First-principles data

Calculations on SrPdF₄ (space group I4/mcm) with r2SCAN yield a strongest Raman line of 509 cm-1, a strongest Raman line percent of area of 44, a strongest Raman line efficiency of 110 ×10⁻⁹ per cm per sr, a total Raman efficiency of 240 ×10⁻⁹ per cm per sr and a mean electronic permittivity of 2.63.
With r2SCAN, we obtain for Ag₅AuF₄ (space group Cm) a strongest Raman line of 82 cm-1, a strongest Raman line percent of area of 29, a strongest Raman line efficiency of 4100 ×10⁻⁹ per cm per sr, a total Raman efficiency of 14000 ×10⁻⁹ per cm per sr and a mean electronic permittivity of 5.94.
With r2SCAN, we obtain for chalcopyrite Ga2AsP (space group I-42d) a strongest Raman line of 264 cm-1, a strongest Raman line percent of area of 25, a strongest Raman line efficiency of 610 ×10⁻⁹ per cm per sr, a total Raman efficiency of 2400 ×10⁻⁹ per cm per sr and a mean electronic permittivity of 10.34.
Calculations on columbite-type ZnV₂O₆ with r2SCAN yield a strongest Raman line of 595 cm-1, a strongest Raman line percent of area of 31, a strongest Raman line efficiency of 3900 ×10⁻⁹ per cm per sr, a total Raman efficiency of 13000 ×10⁻⁹ per cm per sr and a mean electronic permittivity of 6.56.
With r2SCAN+rVV10 and r2SCAN, we obtain for Sr5P3F (space group P63/mcm) a strongest Raman line of 251 cm-1, a strongest Raman line percent of area of 45, a strongest Raman line efficiency of 1400 ×10⁻⁹ per cm per sr, a total Raman efficiency of 3100 ×10⁻⁹ per cm per sr and a mean electronic permittivity of 6.99.
With r2SCAN, we obtain for La₂Zr₂O₇ (space group Fd3̄m) a strongest Raman line of 293 cm-1, a strongest Raman line percent of area of 65, a strongest Raman line efficiency of 370 ×10⁻⁹ per cm per sr, a total Raman efficiency of 560 ×10⁻⁹ per cm per sr and a mean electronic permittivity of 4.46.
Calculations on LaYO₂Te (space group I4mm) with r2SCAN yield a strongest Raman line of 464 cm-1, a strongest Raman line percent of area of 50, a strongest Raman line efficiency of 180 ×10⁻⁹ per cm per sr, a total Raman efficiency of 350 ×10⁻⁹ per cm per sr and a mean electronic permittivity of 6.30.
With r2SCAN, we obtain for 2H-ZnS a strongest Raman line of 282 cm-1, a strongest Raman line percent of area of 45, a strongest Raman line efficiency of 18 ×10⁻⁹ per cm per sr, a total Raman efficiency of 39 ×10⁻⁹ per cm per sr and a mean electronic permittivity of 5.38. In experiments on ZnS (phase not stated), the electronic permittivity is 5.1.
Calculations on CdZn₂Te₃ (space group Cc) with r2SCAN+rVV10 and r2SCAN yield a strongest Raman line of 120 cm-1, a strongest Raman line percent of area of 30, a strongest Raman line efficiency of 130 ×10⁻⁹ per cm per sr, a total Raman efficiency of 440 ×10⁻⁹ per cm per sr and a mean electronic permittivity of 7.76.
Calculations on Ag₃VSeS₃ (space group R3m) with r2SCAN+rVV10 and r2SCAN yield a strongest Raman line of 299 cm-1, a strongest Raman line percent of area of 27, a strongest Raman line efficiency of 1700 ×10⁻⁹ per cm per sr, a total Raman efficiency of 6300 ×10⁻⁹ per cm per sr and a mean electronic permittivity of 5.69.
Calculations on BiInSn₂S₅ (space group Cmc2₁) with r2SCAN+rVV10 and r2SCAN yield a strongest Raman line of 204 cm-1, a strongest Raman line percent of area of 13, a strongest Raman line efficiency of 6600 ×10⁻⁹ per cm per sr, a total Raman efficiency of 52000 ×10⁻⁹ per cm per sr and a mean electronic permittivity of 10.86.
Calculations on CaAl12Si4O27 (space group P-3) with r2SCAN yield a strongest Raman line of 910 cm-1, a strongest Raman line percent of area of 12, a strongest Raman line efficiency of 3.7 ×10⁻⁹ per cm per sr, a total Raman efficiency of 30 ×10⁻⁹ per cm per sr and a mean electronic permittivity of 3.06.
With r2SCAN, we obtain for InNbTeO₅(TeO₃) (space group Pca2₁) a strongest Raman line of 630 cm-1, a strongest Raman line percent of area of 14, a strongest Raman line efficiency of 610 ×10⁻⁹ per cm per sr, a total Raman efficiency of 4500 ×10⁻⁹ per cm per sr and a mean electronic permittivity of 4.86.
With r2SCAN, we obtain for NaHSeO4 (space group P21/c) a strongest Raman line of 854 cm-1, a strongest Raman line percent of area of 25, a strongest Raman line efficiency of 110 ×10⁻⁹ per cm per sr, a total Raman efficiency of 430 ×10⁻⁹ per cm per sr and a mean electronic permittivity of 2.39.
Calculations on SrZn₂F₆ (space group P3̄1m) with r2SCAN yield a strongest Raman line of 450 cm-1, a strongest Raman line percent of area of 45, a strongest Raman line efficiency of 10 ×10⁻⁹ per cm per sr, a total Raman efficiency of 23 ×10⁻⁹ per cm per sr and a mean electronic permittivity of 2.18.
Calculations on Mg₂GaVO₆ (space group R3) with r2SCAN yield a strongest Raman line of 120 cm-1, a strongest Raman line percent of area of 27, a strongest Raman line efficiency of 1100 ×10⁻⁹ per cm per sr, a total Raman efficiency of 4000 ×10⁻⁹ per cm per sr and a mean electronic permittivity of 4.75.
With r2SCAN, we obtain for LiDyS₂ (space group R3̄m) a strongest Raman line of 288 cm-1, a strongest Raman line percent of area of 60, a strongest Raman line efficiency of 370 ×10⁻⁹ per cm per sr, a total Raman efficiency of 620 ×10⁻⁹ per cm per sr and a mean electronic permittivity of 5.38.
Calculations on Te₄O₉ (space group R3̄) with r2SCAN+rVV10 and r2SCAN yield a strongest Raman line of 339 cm-1, a strongest Raman line percent of area of 14, a strongest Raman line efficiency of 480 ×10⁻⁹ per cm per sr, a total Raman efficiency of 3500 ×10⁻⁹ per cm per sr and a mean electronic permittivity of 4.65.
With r2SCAN, we obtain for NiCu (space group P63/mmc) a strongest Raman line of 91 cm-1.
With r2SCAN+rVV10 and r2SCAN, we obtain for C₆H₈BKN₄ (space group Cmc2₁) a strongest Raman line of 134 cm-1, a strongest Raman line percent of area of 9, a strongest Raman line efficiency of 66 ×10⁻⁹ per cm per sr, a total Raman efficiency of 770 ×10⁻⁹ per cm per sr and a mean electronic permittivity of 2.57.
Calculations on Pb2ZrTiO6 (space group Cm) with r2SCAN yield a strongest Raman line of 54 cm-1, a strongest Raman line percent of area of 15, a strongest Raman line efficiency of 330 ×10⁻⁹ per cm per sr, a total Raman efficiency of 2300 ×10⁻⁹ per cm per sr and a mean electronic permittivity of 5.79. Measurements on PbZr0.5Ti0.5O3 (perovskite, P4mm) find an electronic permittivity of 5.64 (film, spectroscopic ellipsometry).
With r2SCAN, we obtain for Nb₂FePdSn₂ (space group I4̄2d) a strongest Raman line of 197 cm-1, a strongest Raman line percent of area of 24, a strongest Raman line efficiency of 8800 ×10⁻⁹ per cm per sr, a total Raman efficiency of 37000 ×10⁻⁹ per cm per sr and a mean electronic permittivity of 24.53.
Calculations on Rb₂SrP₂O₇ (space group C2/c) with r2SCAN yield a strongest Raman line of 1026 cm-1, a strongest Raman line percent of area of 34, a strongest Raman line efficiency of 38 ×10⁻⁹ per cm per sr, a total Raman efficiency of 110 ×10⁻⁹ per cm per sr and a mean electronic permittivity of 2.47.
With r2SCAN, we obtain for β-Si₃N₄ a strongest Raman line of 209 cm-1, a strongest Raman line percent of area of 30, a strongest Raman line efficiency of 12 ×10⁻⁹ per cm per sr, a total Raman efficiency of 40 ×10⁻⁹ per cm per sr and a mean electronic permittivity of 4.00. When it is measured, the electronic permittivity is 4.